Simulation summary

According to SCAN+rVV10, Pt2In (P63/mmc) (at 15 GPa) has a mean density of states in a window of roughly ±0.2 eV centred on EF of 0.302 states/eV per atom.

According to r²SCAN, orthorhombic TaMoMn (Imma) has a mean density of states in a window of roughly ±0.2 eV centred on EF of 0.748 states/eV per atom, a spin polarization ratio near the Fermi energy of 36.86 % and a highest spin magnetic moment among all atomic sites of 2.229 μ_B.

At the GLLB-SC level, calcite-type InBO3 (-2% [1-100] uniaxial strain) shows a theoretical Eg of 5.22 eV. Experiment gives unstrained InBO3 (R-3c) a band gap of 5.4 eV (powder).

At the PET-MAD-S 1.6 (machine-learned potential) level, Ti2NbB4 (Immm) shows a Hill shear modulus of 185.3 GPa, a VRH Young's modulus of 427.6 GPa, a Poisson's ratio (Voigt–Reuss–Hill average) of 0.153, a speed of sound (longitudinal, polycrystalline) of 9.057 km/s, a S-wave velocity of the polycrystalline material of 5.794 km/s and a θD from elastic constants of 880.8 K.

At the PET-OMat-S (machine-learned potential) level, tetragonal MnGe4S5 (I4) (lattice parameters set to MnGe4Se5 values) shows a bulk modulus of 14 GPa.

At the r²SCAN level, Ca3NbFe2S9 (P-3m1) shows a formation enthalpy of -1.06 eV/atom.

According to HSE, tetragonal Ba6MgHg (I4/mmm) has a bulk modulus of 11 GPa.

According to r2SCAN+D3(BJ), C2H2N4O12 (P21/c) (+2.4% biaxial strain in the (010) plane, other dimensions held) (remark: doubtful) has a hole effective mass (harmonic mean over directions) of 4.854 m_0.

According to PET-OMat-S (machine-learned potential), rhombohedral MoW6Al (R-3m) has a bulk modulus of 262 GPa.

At the HSEsol level, tetragonal Ti2Ge (I4/mcm) shows a mean density of states in a window of roughly ±0.2 eV centred on EF of 0.362 states/eV per atom.

According to HSE, monoclinic FeNbO4 (P2/c) (biaxial ε∥ = +1%, (001) plane) has a net spin moment of 0.83 Bohr magnetons per atom.

At the GGA-PBEsol level, Pt2NiAgCo8 (P2/m) (-1% uniaxial strain along [010]) shows a net spin moment of 1.25 Bohr magnetons per atom.

According to r²SCAN, tetragonal Ti2Nb2WRu3 (P4mm) has a bulk modulus of 231 GPa.

At the r²SCAN level, W2C (P-31m) shows a mean density of states in a window of roughly ±0.2 eV centred on EF of 0.539 states/eV per atom.

At the PET-MAD-S 1.6 (machine-learned potential) level, orthorhombic Mg2Hg2ZnSe5 (Imm2) shows a formation enthalpy of -0.85 eV/atom.

At the r²SCAN level, trigonal ZrTaC2 (P-3m1) shows an elastic tensor component C33 of 533.1 GPa, an elastic tensor component C44 of 224.2 GPa, a Poisson's ratio (Voigt–Reuss–Hill average) of 0.205, a speed of sound (longitudinal, polycrystalline) of 7.371 km/s, a S-wave velocity of the polycrystalline material of 4.491 km/s and a θD from elastic constants of 644.7 K.